First-principles data

When CaBiSe2Br (C2/m) (-1.5% biaxial strain in the (001) plane) is calculated with hybrid DFT (HSE06), the calculated E_gap is 2.32 eV.

We ran r2SCAN-L on CuNi₂ (Immm, #71) and found that its calculated E_gap is 0.00 eV.

When Ca2N2Br (C2/c) (-0.5% biaxial strain in the (010) plane) is calculated with DFT (LDA), the calculated E_gap is 0.00 eV.

When C22F14 (C2/m) is calculated with r2SCAN+rVV10, the calculated E_gap is 2.31 eV. In the lab, C22F14 (P21/c) shows an optical gap of 1.78 eV (film, spectroscopic ellipsometry).

When Ir₂RbCs₃Cl₂Br₁₀ (Pmm2, #25) is calculated with DFT-PBEsol, the calculated E_gap is 0.00 eV.

We ran PBEsol+DMFT on Hf2TiO5 (Cmc21) (at 6 GPa) and found that its calculated E_gap is 1.08 eV.

When Cu₅Mn₃ (P2/m, #10) (on the lattice of Mn3Pd5) is calculated with hybrid DFT (HSE06), the calculated E_gap is 0.00 eV.

When GeSe (P6₃mc, #186) is calculated with hybrid DFT (HSE06), the calculated E_gap is 1.14 eV. When GeSe (orthorhombic, Pnma) is measured, the band gap is 1.16 eV.

We ran HSE06+D3 on AuCl₃ (P2₁/c, #14) (-0.5% uniaxial strain along [100]) and found that its calculated E_gap is 2.59 eV.

When SnY₄PTe₂ (P2/m, #10) (P2/m order with 46% unlike pairs) is calculated with MVS, the calculated E_gap is 0.00 eV.

When ZnRh₃La₂ (R3̄m, #166) is calculated with DFT-PBEsol, the calculated E_gap is 0.00 eV.

We ran hybrid DFT (HSE06) on Cu₂Si₃ (P3̄m1, #164) and found that its calculated E_gap is 0.00 eV.

We ran vdW-DF2 on C₂₀H₁₄N₂ (P1̄, #2) (at 2 GPa) and found that its calculated E_gap is 1.94 eV.

We ran PBEsol+DMFT on CrTiP (P6̄2m, #189) and found that its calculated E_gap is 0.00 eV.

When WIrO₄ (I4₁md, #109) (-1.6% uniaxial strain along [100]) is calculated with DFT (r2SCAN), the calculated E_gap is 0.00 eV.

When Be2Zn3S5 (R3m) (-1.2% uniaxial strain along [0001]) is calculated with hybrid DFT (HSE06), the calculated E_gap is 3.91 eV.